Calculated properties

Crystal	Space group	System	Functional	Remark	Result	experiment
Ga$_{2}$Se$_{2}$Te	R3m, rhombohedral	-	PBEsol	-	mean density of states in a window of roughly ±0.2 eV centred on E$_{F}$ 0.288 states/eV per atom	-
LiAg$_{3}$	Pm-3m, cubic	-	PBEsol	doubtful	mean density of states in a window of roughly ±0.2 eV centred on E$_{F}$ 0.273 states/eV per atom	-
Co$_{4}$N	Pm-3m, cubic	at 4 GPa	PBEsol	-	mean density of states in a window of roughly ±0.2 eV centred on E$_{F}$ 1.338 states/eV per atom; electron spin polarization in an energy window around E$_{F}$ -77.73 %; largest local spin magnetic moment μ$_{spin}$ 1.890 μ_B	Co4N (Pm-3m): ordered moment 1.43 μB (film, for Co, 300 K, XMCD)
Ba2PtCu	R3m	-	BEEF-vdW	-	mean density of states in a window of roughly ±0.2 eV centred on E$_{F}$ 0.845 states/eV per atom; Fermi velocity averaged over the Fermi surface 3.364 10⁵ m/s	-
LuNi$_{5}$	P6/mmm, hexagonal	uniaxially strained by +3% along [0001]	LDA	-	mean density of states in a window of roughly ±0.2 eV centred on E$_{F}$ 1.212 states/eV per atom; electron spin polarization in an energy window around E$_{F}$ -11.97 %; largest local spin magnetic moment μ$_{spin}$ 0.215 μ_B	-
Y6CoBiSb	P-6	+3% biaxial strain in the (10-10) plane	OFR2	doubtful: the average over energy may be far from the value at the Fermi level itself, and can even change the other way	mean density of states in a window of roughly ±0.2 eV centred on E$_{F}$ 1.276 states/eV per atom	-
Ga$_{2}$B$_{3}$NP$_{4}$	R3m, rhombohedral	-	HSE06	-	mean density of states in a window of roughly ±0.2 eV centred on E$_{F}$ 0.024 states/eV per atom	-
Hf$_{2}$Mn$_{3}$Ga	R-3m, rhombohedral	at 5 GPa	r2SCAN	-	mean density of states in a window of roughly ±0.2 eV centred on E$_{F}$ 0.762 states/eV per atom	-
ZrTi$_{2}$W	P4/mmm, tetragonal	-	LDA	-	mean density of states in a window of roughly ±0.2 eV centred on E$_{F}$ 1.588 states/eV per atom; Fermi velocity averaged over the Fermi surface 2.952 10⁵ m/s	-
V$_{2}$CrRuN$_{4}$	P3m1, trigonal	-3.6% axial strain along [1-100] at fixed cross-section	PBEsol	-	mean density of states in a window of roughly ±0.2 eV centred on E$_{F}$ 0.565 states/eV per atom; E$_{strain}$ 22.54 meV/atom; stress along the uniaxial loading direction (positive for tension) -24.21 GPa	-
Sr$_{2}$Mg$_{5}$Si$_{3}$	P4mm, tetragonal	-	r2SCAN+D4	-	mean density of states in a window of roughly ±0.2 eV centred on E$_{F}$ 0.215 states/eV per atom	-
Mo3Co2Cu3	R32	on the lattice of Mo3Ir2Cu3	PBEsol	-	mean density of states in a window of roughly ±0.2 eV centred on E$_{F}$ 0.977 states/eV per atom; electron spin polarization in an energy window around E$_{F}$ -2.89 %; largest local spin magnetic moment μ$_{spin}$ 0.361 μ_B	-
Zn2VSe4	I-4	-1.2% biaxial strain in the (001) plane	PBEsol	-	mean density of states in a window of roughly ±0.2 eV centred on E$_{F}$ 0.419 states/eV per atom; electron spin polarization in an energy window around E$_{F}$ 99.82 %; largest local spin magnetic moment μ$_{spin}$ 1.060 μ_B; E$_{strain}$ 1.139 meV/atom; average in-plane stress (tensile positive) -0.587 GPa	-
Zr4PSe5	C2/m	+0.8% biaxial strain in the (001) plane	PBEsol	-	mean density of states in a window of roughly ±0.2 eV centred on E$_{F}$ 0.342 states/eV per atom; E$_{strain}$ 1.390 meV/atom; average in-plane stress (tensile positive) 1.250 GPa	-
Ti$_{2}$CoMg	F-43m, cubic	-	LDA	-	mean density of states in a window of roughly ±0.2 eV centred on E$_{F}$ 1.963 states/eV per atom; Fermi velocity averaged over the Fermi surface 1.360 10⁵ m/s; largest local spin magnetic moment μ$_{spin}$ 0.000 μ_B; electron spin polarization in an energy window around E$_{F}$ 70.22 %	-
Cd$_{3}$PbTe$_{4}$	Pm-3m, cubic	-	LDA	-	mean density of states in a window of roughly ±0.2 eV centred on E$_{F}$ 0.310 states/eV per atom; arithmetic mean of the Voigt and Reuss shear moduli 26.96 GPa; Young's modulus (Voigt–Reuss–Hill average) 70.07 GPa; C$_{11}$ 119.3 GPa; C$_{12}$ 27.69 GPa; C$_{44}$ 18.63 GPa	-
TaRhCoHg	I-4m2, tetragonal	-	BEEF-vdW	-	mean density of states in a window of roughly ±0.2 eV centred on E$_{F}$ 0.474 states/eV per atom; Fermi velocity averaged over the Fermi surface 4.473 10⁵ m/s	-
Ni$_{3}$In$_{2}$Se$_{2}$ shandite	-	uniaxially strained by -0.5% along [1-100]	LDA	-	mean density of states in a window of roughly ±0.2 eV centred on E$_{F}$ 0.550 states/eV per atom	-
Pt$_{3}$Ni$_{4}$	R3, rhombohedral	-	r2SCAN+rVV10	-	mean density of states in a window of roughly ±0.2 eV centred on E$_{F}$ 1.088 states/eV per atom; electron spin polarization in an energy window around E$_{F}$ -72.54 %; largest local spin magnetic moment μ$_{spin}$ 0.897 μ_B	-
Rh5Cu4	I4/mmm	on the lattice of Rh5Pt4	N12	-	mean density of states in a window of roughly ±0.2 eV centred on E$_{F}$ 1.524 states/eV per atom; electron spin polarization in an energy window around E$_{F}$ -8.76 %; largest local spin magnetic moment μ$_{spin}$ 0.739 μ_B	-
NaLaNb$_{2}$O$_{6}$	P4/mmm, tetragonal	-	r2SCAN	-	mean density of states in a window of roughly ±0.2 eV centred on E$_{F}$ 0.284 states/eV per atom	-
Mn$_{6}$NO	R-3, rhombohedral	-	PBEsol	not the ground state; doubtful	mean density of states in a window of roughly ±0.2 eV centred on E$_{F}$ 1.451 states/eV per atom; arithmetic mean of the Voigt and Reuss shear moduli 104.8 GPa; Young's modulus (Voigt–Reuss–Hill average) 281.3 GPa; C$_{11}$ 475.2 GPa; C$_{12}$ 200.5 GPa; C$_{13}$ 231.4 GPa	-
Y2WMoSi2C	Cm	-2% uniaxial strain along [001]	r2SCAN	-	mean density of states in a window of roughly ±0.2 eV centred on E$_{F}$ 0.244 states/eV per atom; E$_{strain}$ 3.829 meV/atom; stress along the uniaxial loading direction (positive for tension) -3.411 GPa	-
Rh$_{8}$Cu	I4/mmm, tetragonal	at 16 GPa	vdW-DF2	-	mean density of states in a window of roughly ±0.2 eV centred on E$_{F}$ 1.860 states/eV per atom	-